Within HSE06 hybrid DFT, wurtzite-derived ZnSiN₂ is found to have a theoretical bandgap energy of 5.16 eV.
Within HSE06 hybrid DFT, the (11-20) surface plane of ordered Cd₀.₅Hg₀.₅Se [P3m1, No. 156] (thickness t = 8.8 Å) is found to have a theoretical bandgap energy of 1.83 eV.
Within HSE06 hybrid DFT, ordered Hf₀.₅Zr₀.₅Se₂ [I-4m2, No. 119] (remark: doubtful: the step to a band edge, which was taken from another method's bands, may not hold here) is found to have a theoretical bandgap energy of 0.48 eV.
Within HSE06@PBE, MgZn₃S₃Se [Amm2, No. 38] is found to have a theoretical bandgap energy of 2.87 eV.
The (11-20) surface plane of ordered ZnS₀.₅Se₀.₅ [P3m1, No. 156] (thickness t = 3.9 Å) was studied in HSE06@PBE, where its theoretical bandgap energy equals 4.02 eV.
YTaO₄ [P2₁, No. 4] was studied in PBE0@PBE, where its theoretical bandgap energy equals 5.73 eV. Measurements on YTaO4 (phase not stated) find an optical gap of 5.0 eV (luminescence excitation spectrum).
Within HSE06@PBE, a sheet of WSTe [R3m] (2 layers) is found to have a theoretical bandgap energy of 0.57 eV.
Within HSE06@PBE, a freestanding sheet of ordered GeS₀.₅Se₀.₅ [Pmc2₁, No. 26] (1 monolayer) is found to have a theoretical bandgap energy of 1.83 eV. In the lab, bulk GeS0.5Se0.5 (alloy, Pnma) shows a band gap of 1.28 eV (optical absorption).
The (110) surface plane of ZrSi₂ [Fddd, No. 70] (thickness t = 11.0 Å) was studied in rev-vdW-DF2, where its theoretical bandgap energy equals 0.00 eV. When bulk ZrSi2 (Cmcm) is measured, the band gap is 0 eV (metallic, no gap).
Within HSE06 hybrid DFT, the (010) surface plane of ordered Sn₀.₅Ge₀.₅N [Ima2, No. 46] (thickness t = 7.8 Å) is found to have a theoretical bandgap energy of 1.97 eV.
Within DFT (PBE), a (0001) film of MgTiO3 (about 9 Å thick, with Ge for the outermost Mg) is found to have a theoretical bandgap energy of 2.48 eV.
Within PBE0@PBE, the (110) surface plane of GaP (thickness t = 11.7 Å) is found to have a theoretical bandgap energy of 2.52 eV. Experiment gives GaP (F-43m) a band gap of 2.3 eV (p-type).